First-principles data

YAl3N4 (R-3m) by GGA-PBE → volume 10.0 Å³/atom
Ba4Ti2PtO10 (Cmce) by PET-MAD-S 1.6 (machine-learned potential) → volume 15.0 Å³/atom; vs measured: volume 14.81 Å³/atom (diffraction)
Zn3S2Te (P3m1), +2% biaxial strain in the (0001) plane by PET-OMAD-S (machine-learned potential) → volume 22.6 Å³/atom
SnSi4C5 (P3m1), under uniaxial strain of +2% in the [0001] direction by GGA-PBEsol → volume 11.6 Å³/atom
PdNi3Si4 (Pm), under uniaxial strain of +2.4% in the [001] direction by GFN1-xTB (tight binding) (remark: doubtful: it relaxed to a cell whose proportions differ from the given one's by over 8%) → volume 14.5 Å³/atom
NbWS3Se (P3m1), under biaxial strain of -1.6% in the (0001) plane by PBE+D3(BJ) → volume 18.0 Å³/atom
wurtzite boron nitride, under uniaxial strain of -2% in the [11-20] direction by PBE+D3 → volume 5.8 Å³/atom; vs measured: unstrained BN (F-43m): volume 5.91 Å³/atom (diffraction)
Ge5Si3 (P3m1) by GFN1-xTB (tight binding) → volume 23.4 Å³/atom
LiHgP (F-43m) by PBE+D3(BJ) → volume 18.6 Å³/atom
SnGeO2S2 (Cmmm), pressure: 4 GPa by revPBE+D3(BJ) → volume 15.0 Å³/atom
corundum-type titanium(III) oxide (R-3c), under biaxial strain of -1% in the (10-10) plane by GFN1-xTB (tight binding) → volume 9.4 Å³/atom; vs measured: unstrained Ti2O3 (R-3c): volume 10.53 Å³/atom (diffraction)
MnCo (P-6m2), under uniaxial strain of +1.5% in the [0001] direction by GGA-PBEsol → volume 10.1 Å³/atom